DFT results

The (001) surface of rock-salt PbTe [Fm-3m] (6.6 Å film) was studied in HSE06@PBE, where its computed smallest direct gap equals 1.684 eV. As measured, bulk PbTe (rocksalt, Fm-3m) has a smallest direct gap of 0.32 eV (300 K, direct). a (11-20)-oriented PbSnSSe surface [R3m] (8.4 Å film) was studied in TPSS, where its computed smallest direct gap equals 1.111 eV. barium strontium hafnium oxide (BaSrHf2O6) [I-42m] was studied in PBE0@PBE, where its computed smallest direct gap equals 6.343 eV. The (11-20) surface of GaAl4P3Sb2 [R3m] (4.1 Å film) was studied in GGA-PBEsol, where its computed smallest direct gap equals 1.790 eV. Within GGA-PBE, a (100) slab of sodium lithium cobalt oxide (Na2LiCo3O6) [C2/m] (12.6 Å film) is found to have a computed smallest direct gap of 0.605 eV. Within r²SCAN+D3(BJ), a two-dimensional (2D) nanosheet of LaOBiS2 [P4/nmm] (2 layers) is found to have a computed smallest direct gap of 0.847 eV. Experiment gives bulk LaOBiS2 (tetragonal layered, CeOBiS2 type, P4/nmm) a band gap of 1.0 eV (powder, diffuse reflectance). a (110)-oriented zincblende cadmium selenide surface (8.6 Å film) was studied in HSE06@PBE, where its computed smallest direct gap equals 2.174 eV. Experimentally, bulk CdSe (sphalerite, F-43m) has a band gap of 1.7 eV (300 K, direct). Within PBE+D3(BJ), Ca2SbBr [P-6m2] is found to have a computed smallest direct gap of 1.439 eV.